Calculated properties

DFT (r2SCAN) gives the (100) face of Ir2ZrY4 (C2/c) an electron work function of 2.79 eV.

DFT (r2SCAN) gives BiSc2O (P4/nmm) a bulk modulus B0 of 94 GPa.

DFT (r2SCAN) predicts that the (110) surface of ZnMnS2 (Pna21) has an IP of 6.13 eV.

r2SCAN+U predicts that CrFe2MnO6 (P1) has a cell volume per atom of 10.0 Å³ per atom.

G0W0@HSE06 with spin-orbit coupling gives Ga2SbAs (Pmn21) (start: HSE06) a calculated band gap of 0.82 eV. As measured, GaAs0.5Sb0.5 (alloy, F-43m) has a band gap of 0.81 eV.

DFT (r2SCAN) gives the (110) surface of Ba3Al7Si16 (P-43n) an electron work function of 3.60 eV.

isotropic Eliashberg theory in r2SCAN predicts that Si3B11 (Cm) (spin-orbit: if heavy) has a superconducting Tc within the isotropic approximation to Eliashberg theory of 5.2 K.

rev-vdW-DF2 predicts that thallous oxide (Tl2O) (P-3m1) has a crystal density of 9.92 g/cm³ and an energy above the lowest-energy combination of other phases of -85 meV/atom. In experiments on Tl2O (rhombohedral, R-3m), the density is 10.36 g/cm³.

r2SCAN+rVV10 predicts that PtGaSe3 (P-3m1) has a cell volume per atom of 22.8 Å³ per atom.

DFT (r2SCAN) predicts that the (010) face of SmHfZr4GeNbO16 (P2) has a surface formation energy of 1.07 J m-2.

r2SCAN+rVV10 predicts that ScIn5Se3S6 (P63cm) has a crystal density of 4.96 g/cm³, an energy above the lowest-energy combination of other phases of 64 meV/atom and a cohesive energy per atom of 3.85 eV/atom.

DFT (r2SCAN) predicts that gallium(III) nitride (GaN) (P42/mnm) has a formation enthalpy of -0.60 eV/atom. In experiments on GaN (P63mc), the formation enthalpy is -130 kJ/mol (a quantity whose measured values have been debated).

DFT (r2SCAN) predicts that the (011) face of Bi3LuO6 (P21/c) (remark: perhaps lowered by a distortion) has a surface formation energy of 0.47 J m-2.

DFT (r2SCAN) predicts that SnRhZr (P-62c) has a magnetic moment of 0.00 μ_B/atom.

DFT (PBEsol) predicts that Ru2Ta3 (P4/m) has a formation enthalpy of -0.29 eV/atom.

r2SCAN, from the optical spectrum gives LaCaNa6Te2 (P4/nmm) a free-carrier plasma energy of 2.73 eV.